Calculated properties

According to DFT-PBEsol, tetragonal Ag2BiGaS4 (I-4) has a calculated lowest direct bandgap of 1.628 eV. At the DSH level, rutile SnO2 (P42/mnm) shows a calculated lowest direct bandgap of 4.104 eV. In the lab, SnO2 (P42/mnm) shows a band gap of 3.8 eV (rutile, powder, UV-vis-NIR diffuse reflectance). According to DFT-HSE06, BeTe (F-43m) (+1.5% shear strain between [110] and [001]) has a calculated lowest direct bandgap of 4.329 eV, a ΔE vs. the undeformed cell of 0.807 meV per atom and a τ_shear of 0.803 GPa. Measurements on unstrained BeTe (zinc blende, F-43m) find a smallest direct gap of 4.1 eV (300 K, optical reflection). At the r²SCAN0 level, trigonal B3PAsSb (P3m1) shows a calculated lowest direct bandgap of 3.049 eV. At the DFT-r2SCAN level, orthorhombic CdZnHg2STe3 (Amm2) (-2.4% biaxial (001) strain at constant perpendicular cell length) shows a calculated lowest direct bandgap of 0.307 eV. At the vdW-DF-cx level, orthorhombic Sr2OIBr (Ima2) ((100) biaxial strain, ε = +0.75%) shows a calculated lowest direct bandgap of 3.518 eV. At the DFT-HSE06 level, hexagonal ordered CaSe0.5Te0.5 (P-6m2) shows a calculated lowest direct bandgap of 3.244 eV. According to GW (G0W0 from HSE06), rhombohedral Ga2Sc2AlN5 (R3m) has a calculated lowest direct bandgap of 2.772 eV. At the r²SCAN0 level, trigonal Cs2InScS4 (P-3m1) shows a calculated lowest direct bandgap of 4.031 eV. At the mBEEF level, orthorhombic KHO (Cmc21) shows a calculated lowest direct bandgap of 4.639 eV. At the vdW-DF2 level, defect chalcopyrite cadmium gallium selenide (I-4) shows a calculated lowest direct bandgap of 0.858 eV. Experiment gives it a smallest direct gap of 2.43 eV (optical absorption). At the HSE03 level, RbK2NaBr4 (P2/m) (+1.5% biaxial strain in the (001) plane) shows a calculated lowest direct bandgap of 5.022 eV.